Computed values

Compound & Symmetry & Case & Theory & Remark & Calculated bandgap energy [eV] & experimental value \\
\hline
VWP2 & Pmc21 & - & PBEsol & - & 0.00 & - \\
GaPO$_4$ & I-4, No. 82 & uniaxial strain ε = +1.5% along [110] & LDA & - & 4.55 & unstrained GaPO4 (P3121): band gap 7.1 eV \\
B$_2$NP & Pmn2$_1$, No. 31 & [100], [010] shear strain component = +1.8% & B1WC & - & 1.12 & - \\
TiZr3Ga2 & Fmm2 & on the lattice of HfZr3Ga2 & HSE12 & - & 0.00 & - \\
tiemannite (HgSe) & - & - & OFR2 & - & 0.00 & band gap 0.0 eV (zero-gap material) \\
TiAg$_2$ & I4/mmm, No. 139 & - & PBEsol+DMFT & - & 0.00 & - \\
CsCl-type CoSi & - & [001], [110] shear strain component = +2.25% & r2SCAN & - & 0.00 & - \\
TaWSe$_3$S & Pm, No. 6 & +1.5% biaxial strain parallel to (001) & HISS+SOC & - & 0.00 & - \\
HfTe & I4$_1$md, No. 109 & - & LAK & - & 0.00 & - \\
Ni2CuAl2 & P3m1 & - & HSE06 & - & 0.00 & - \\
Sc$_4$As$_3$Te & Cmmm, No. 65 & - & optB86b-vdW & - & 0.00 & - \\
InGa2Al2As5 & Imm2 & - & HSE06 & - & 1.65 & - \\
Ti$_4$NO & P2/m, No. 10 & constrained to the Ti$_4$CO lattice & HSE06 & - & 0.00 & - \\
VFe$_2$ & I4/mmm, No. 139 & - & PBEsol & doubtful & 0.00 & - \\
Cd$_3$Sb$_2$S$_4$Te$_2$ & R-3m, No. 166 & - & HSE06 & - & 0.86 & - \\
Sr$_2$PdAl$_3$ & P-6m2, No. 187 & - & PBEsol & - & 0.00 & - \\
Cu5Ge & R32 & +2.4% biaxial strain in the (0001) plane & HSE06 & - & 0.00 & - \\
TeSe$_2$ & C2, No. 5 & pressurized to 4 GPa & HSE06+D3(BJ) & - & 0.60 & - \\
Li2SiS3 & Cmc21 & at 4 GPa & GW (G0W0@HSE06) & - & 5.15 & - \\
Mo$_6$B$_3$C & Amm2, No. 38 & - & PBEsol & - & 0.00 & - \\
Hf$_3$Rh$_3$Ni$_2$B & P-62m, No. 189 & - & WC & - & 0.00 & - \\
PtAgIn$_6$ & P-6m2, No. 187 & - & HSE06 & - & 0.00 & - \\
W$_3$TiSe$_4$Te$_4$ & Pmm2, No. 25 & - & HSE06 & - & 0.00 & - \\
SrMoO$_4$ & I4$_1$/amd, No. 141 & constrained to the BaMoO$_4$ lattice & HSE06 & - & 5.43 & - \\